First-principles data

Task: estimate the PBEsol result for TiAuAg2 (space group P4/mmm).
Answer: net magnetization 0.24 Bohr magnetons per atom

When Ni (Fm-3m) is measured, the saturation moment per atom is 0.6 μB (bulk).
Task: estimate the PBE result for Ni (space group Fm-3m).
Answer: net magnetization 0.64 Bohr magnetons per atom

Q: What does r2SCAN give for nickel cadmium oxide (Ni11CdO16) (space group P-4m2)?
A: The net magnetization is 0.07 Bohr magnetons per atom.

Q: What does r2SCAN give for YMnGe2O7 (space group Cmme)?
A: The net magnetization is 0.00 Bohr magnetons per atom.

Task: estimate the PBE result for FeCoSi4 (space group Cmce).
Answer: net magnetization 0.00 Bohr magnetons per atom

Task: estimate the PBEsol result for Hf3Co3GeSi2 (space group P-6).
Answer: net magnetization 0.00 Bohr magnetons per atom

Task: estimate the r2SCAN result for potassium manganese oxide (K2Mn8O17) (space group C2/m).
Answer: net magnetization 0.89 Bohr magnetons per atom

Measurements on LaMn2Si2 (I4/mmm) find a net moment of 0.688 μB/atom (give or take 0.08, the ferromagnetic component of a canted order, at 3 K, by neutron diffraction, on a powder).
Task: estimate the revPBE result for lanthanum manganese silicide (LaMn2Si2) (space group I4/mmm) ((001) plane strained biaxially by -1.5%).
Answer: net magnetization 0.67 Bohr magnetons per atom

Q: What does HSE06 give for strontium titanium ruthenium oxide (Sr2TiRuO6) (space group P4/mmm) (at 2 gigapascals) (remark: doubtful)?
A: The net magnetization is 0.20 Bohr magnetons per atom.

Q: What does PBEsol give for intermetallic NbCo2Pt (space group P4/mmm)?
A: The net magnetization is 0.18 Bohr magnetons per atom.

Task: estimate the PBEsol result for samarium chromium germanide (SmCrGe3) (space group P63/mmc).
Answer: net magnetization 1.40 Bohr magnetons per atom

Task: estimate the PBE result for strontium zirconium ruthenium oxide (Sr2ZrRuO6) (space group C2/m) (under uniaxial strain of +0.75% in the [100] direction).
Answer: net magnetization 0.20 Bohr magnetons per atom